Simulation summary

2H beta-GaSe / r2SCAN+D3(BJ) (remark: without LO-TO splitting) / highest-frequency Γ mode without LO–TO splitting 311 1/cm [experiment: highest zone-centre phonon = 306.4 cm⁻¹ (hexagonal layered (beta), single crystal, Raman scattering)]
3R-MoS2 [R3m], +1.2% shear strain between [1-100] and [0001] / GFN1-xTB (tight binding) (remark: doubtful: it relaxed to a cell whose proportions differ from the given one's by over 8%; without LO-TO splitting) / highest-frequency Γ mode without LO–TO splitting 403 1/cm [experiment: unstrained MoS2 (P63/mmc): highest zone-centre phonon = 470 cm⁻¹ (300 K, infrared reflectivity)]
orthorhombic NbPt [Amm2], ε_[001] = +1%, uniaxial / PET-MAD-S 1.6 (machine-learned potential) (remark: without LO-TO splitting) / highest-frequency Γ mode without LO–TO splitting 213 1/cm
NaAgPtF6 [P312] / r2SCAN (remark: without LO-TO splitting) / highest-frequency Γ mode without LO–TO splitting 569 1/cm